DFT results

At the HSE06 level, tetragonal K2CdSnO4 (potassium cadmium tin oxide) (space group I-4) shows a theoretical least direct gap of 3.15 eV and a theoretical band gap with spin-orbit coupling of 3.15 eV.
At the HSE06 level, rhombohedral GaAlO3 (gallium aluminum oxide) (space group R3c) shows a theoretical least direct gap of 5.97 eV and a theoretical band gap with spin-orbit coupling of 5.88 eV. In the lab, GaAlO3 (alloy, R-3c) shows a band gap of 6.45 eV (film, XPS energy-loss onset).
According to HSE06, tetragonal BaHfN2 (barium hafnium nitride) (space group P4/nmm) has a theoretical least direct gap of 2.28 eV and a theoretical band gap with spin-orbit coupling of 2.18 eV. Experiment gives it a smallest direct gap of 2.18 eV (298 K, diffuse reflectance) and a band gap of 2.17 eV (polycrystal, optical absorption edge).
At the HSE06 level, monoclinic Bi3SbSe4S4 (space group Cm) shows a theoretical least direct gap of 1.43 eV.
According to HSEsol, orthorhombic CsCuAl2Se4 (cesium copper aluminum selenide) (space group Ima2) has a theoretical least direct gap of 3.52 eV, a theoretical band gap with spin-orbit coupling of 3.35 eV, a density of 3.80 g/cm³ and an energy above competing phases of 30 meV/atom.
At the HSE06 level, B4SbAs3 (space group Pmn21) shows a theoretical least direct gap of 1.54 eV, a theoretical band gap with spin-orbit coupling of 1.48 eV, a density of 5.56 g/cm³ and an energy above competing phases of 155 meV/atom.
At the HSE06 level, AgAlSnS4 (space group I-4) shows a theoretical least direct gap of 2.92 eV, a density of 3.72 g/cm³ and an energy above competing phases of 25 meV/atom.
At the HSE06 level, trigonal tellurium disulfide (space group P-3m1) shows a theoretical least direct gap of 0.69 eV and a theoretical band gap with spin-orbit coupling of 0.49 eV.
According to HSE06, VSbO5 (space group P21/c) has a theoretical least direct gap of 2.58 eV and a theoretical band gap with spin-orbit coupling of 2.59 eV.
According to r2SCAN, rhombohedral Ag2MgSn3Se2S6 (space group R-3m) has a theoretical least direct gap of 0.85 eV.
At the HSE06 level, cubic Ir3Si7 (iridium silicide) (space group Im-3m) shows a theoretical least direct gap of 1.00 eV.
According to HSE06, orthorhombic TaS2Cl2 (space group Fddd) has a theoretical least direct gap of 2.29 eV.
At the HSE06 level, monoclinic Ce(CO3)(OH)2 (space group P2_1) shows a theoretical least direct gap of 2.53 eV.
At the HSE06 level, Gd3O(CO3)3(OH) (space group C2) shows a theoretical least direct gap of 6.31 eV.
At the HSE06 level, K2NiC2 (space group P-3m1) shows a theoretical least direct gap of 1.12 eV.
According to HSE06, trigonal InGe3O3N3 (space group P-31m) has a theoretical least direct gap of 3.90 eV, a theoretical band gap with spin-orbit coupling of 3.68 eV, a density of 5.54 g/cm³ and an energy above competing phases of 83 meV/atom.